First-principles data

| formula | symmetry | case | functional | remark | result | experiment |
|---|---|---|---|---|---|---|
| KMgCl3 | P4/mbm | Te substituting for Cl (4-fold site), 1 in 24 | r2SCAN0 | - | computed widest gap near the Fermi level 2.725 eV; computed gap between filled and empty levels 2.534 eV; net spin moment of the cell 1 μB; largest spin moment on one atom 0.541 μB | - |
| In₃AlAs₄ | Amm2, #38 | - | DD-PBE0 | - | computed widest gap near the Fermi level 0.532 eV; computed gap between filled and empty levels 0.532 eV | - |
| La₂STe₂ | Cmc2₁, #36 | - | DFT-r2SCAN | - | computed widest gap near the Fermi level 1.593 eV; computed gap between filled and empty levels 1.593 eV | - |
| Ca5VO6 | C2/m | neutral Ca vacancy (site 1 of 3), 36-atom cell | DFT-HSE06 | not the ground state; doubtful | computed widest gap near the Fermi level 1.403 eV | - |
| Sr₃BeN₂O | P4/mmm, #123 | - | DFT (LDA) | - | computed widest gap near the Fermi level 0.963 eV; computed gap between filled and empty levels 0.963 eV | - |
| rutile lead dioxide | - | - | HSEsol | - | computed widest gap near the Fermi level 0.432 eV; computed gap between filled and empty levels 0.432 eV | optical gap = 1.7 eV (β) |
| Ga₇As₅Sb₂ | P1, #1 | neutral point defect V_{Sb} (site 2 of 2), 28-atom supercell | DFT-HSE06 | - | computed widest gap near the Fermi level 0.290 eV; computed gap between filled and empty levels 0.000 eV | - |
| wolframite-type MgWO4 | P2/c | Zn substituting for W, 1 in 4 | r2SCAN+D3(BJ) | - | computed widest gap near the Fermi level 2.243 eV; computed gap between filled and empty levels 0.280 eV | undoped MgWO4 (wolframite, P2/c): band gap = 4.06 eV (direct, optical absorption) |
| K₂H₂AlOF₅ | Cmcm, #63 | point defect Pb_{Al}, substitution level 1/4 | DD-r2SCANH | doubtful | computed widest gap near the Fermi level 4.840 eV | - |
| MgZn₂Te₃ | I-4m2, #119 | neutral point defect Mg_{Zn}, 30-atom supercell | DFT-PBEsol | - | computed widest gap near the Fermi level 1.575 eV; computed gap between filled and empty levels 1.575 eV | - |
| silica | Ibam, #72 | - | DFT-HSE06 | - | computed widest gap near the Fermi level 7.621 eV; computed gap between filled and empty levels 7.621 eV | SiO2 (P3121): band gap = 8.6 eV (XPS valence edge plus core-level electron energy loss onset) |
| HgTeSe₂ | - | isolated sheet | DFT-HSE06 | - | computed widest gap near the Fermi level 2.185 eV; computed gap between filled and empty levels 2.185 eV | - |
| CsNbCl6 | R-3m | Ti substituting for Nb, 1 in 4 | DFT-HSE06 | - | computed widest gap near the Fermi level 2.696 eV; computed gap between filled and empty levels 0.302 eV; net spin moment of the cell 1 μB; largest spin moment on one atom 0.132 μB | - |
| zinc silicon nitride | R3m, #160 | - | HSE06+D3(BJ) | - | computed widest gap near the Fermi level 2.116 eV; computed gap between filled and empty levels 2.116 eV | - |
| rock-salt ZnO | Fm-3m | Sn substituting for Zn, 1 in 27 | r2SCAN+SOC | - | computed widest gap near the Fermi level 1.016 eV; computed gap between filled and empty levels 0.656 eV | undoped ZnO (P63mc): band gap = 3.2 eV (300 K) |
| MgCdSSe | P3m1, #156 | - | TASK | - | computed widest gap near the Fermi level 2.824 eV; computed gap between filled and empty levels 2.824 eV | - |